Simulation summary

Ti₂MoSi₂ in C2/m | HSEsol | computed band gap 0.00 eV
T′-lanthanum cuprate in I4/mmm, +2% (110) biaxial strain | HISS | average volume per atom 14.7 Å3/atom [observed: unstrained La2CuO4 (Cmce): volume 13.58 Å³/atom (diffraction)]
LaLu₃N₂Se₂F₂ in Cm, -1% (010) biaxial strain | GGA-PBEsol | static dielectric constant 15.2
ordered Sc₀.₇₅In₀.₂₅N in I4/mmm | HSE03 | computed direct band gap 1.590 eV